{"compound": "TiTcO4", "space_group": "C2/m", "method": "r²SCAN+U", "volume [Å3/atom]": 11}
{"compound": "monoclinic PrH3", "space_group": "C2/m", "method": "r2SCAN", "shear modulus G [GPa]": 53, "Young's modulus [GPa]": 130}
{"compound": "tetragonal KCuWS4", "space_group": "I-4", "method": "r2SCAN", "net spin moment [μB per atom]": 0.0}
{"compound": "orthorhombic Li2BaFeAlAs2P", "space_group": "Pmmn", "method": "r2SCAN", "net spin moment [μB per atom]": 0.0}
{"compound": "tetragonal BaC2", "method": "DD-r²SCANH with spin-orbit coupling", "energy by which the lowest direct gap exceeds the band gap with the DD-r2SCANH functional [eV]": 0.46}
{"compound": "trigonal WNiCu2", "space_group": "P-3", "method": "r2SCAN", "ΔHf [eV per atom]": 0.0}
{"compound": "triclinic YNiCoO4", "space_group": "P-1", "method": "r²SCAN+U", "ΔHf [eV per atom]": -2.2}
{"compound": "monoclinic LaAlO3", "space_group": "C2/c", "method": "r2SCAN", "ΔHf [eV per atom]": -3.6, "measured": "LaAlO3 (perovskite, R-3c): formation enthalpy = -1801.6 kJ/mol, or -3.7345 eV/atom (298 K)"}
{"compound": "orthorhombic Co2P", "method": "PBEsol", "mass per unit volume [g/cm^3]": 8.06, "DOS at the Fermi level [per eV per atom]": 1.00, "measured": "density = 7.55 g/cm³ (X-ray)"}
{"compound": "orthorhombic CaRu2Se5", "space_group": "Pmmn", "method": "r2SCAN", "mass per unit volume [g/cm^3]": 6.04, "formation energy ΔEcp relative to the most competing phases [meV atom⁻¹]": 313, "E_coh per atom [eV per atom]": 4.08, "DOS at the Fermi level [per eV per atom]": 0.39}
{"compound": "monazite-type YPO4", "method": "r2SCAN", "bulk elastic modulus [GPa]": 136, "measured": "YPO4 (zircon, I41/amd): bulk modulus = 149 GPa (300 K, synchrotron powder XRD)"}
{"compound": "monoclinic MgAl2O4", "space_group": "Pc", "method": "r2SCAN", "computed minimum direct band gap [eV]": 4.81}